DFT results

crystal	symmetry	method	result	measured
rocksalt muriate of potash	-	LAK	frequency of the q = 0 transverse optical mode 162 cm^-1	zone-centre TO phonon 143 cm⁻¹ (table mostly at 300 K)
tetragonal CsPb2Br5	I4/mcm	r2SCANh	calculated minimum direct band gap 4.28 eV	-
SbTeI (antimony telluride iodide)	C2/m, monoclinic	r2SCAN+rVV10	calculated bandgap energy 0.92 eV	SbTeI (phase not stated): optical gap 1.28 eV (in the basal plane, light polarised E perpendicular to c)
ZnTe (zinc telluride)	F4̄3m, cubic	r2SCAN+rVV10	frequency of the q = 0 transverse optical mode 181 cm^-1	zone-centre TO phonon 181 cm⁻¹ (zinc-blende, 80 K, Raman scattering)
NaCrSi2O6	C2/c	revTPSS	cell volume per atom 10.6 Å3/atom	volume 10.47 Å³/atom (diffraction)
zinc-blende CdSe	F-43m	HSE	ΔHf -0.76 eV atom⁻¹	CdSe (α, P63mc): formation enthalpy -142.6 kJ/mol, or -0.739 eV/atom (298.15 K, Knudsen/torsion effusion)
LaAgSb₂	P4/nmm, tetragonal	PBEsol, at 300 K with vibrations, on the crystal relaxed again in that	cell volume per atom 25.9 Å3/atom	-
HgCr₂S₄ (mercury thiochromite)	Fd3̄m, cubic	optB86b-vdW	magnetic moment per atom 0.86 μ_B/atom	saturation moment per atom 0.757 μB (spinel, 4 K)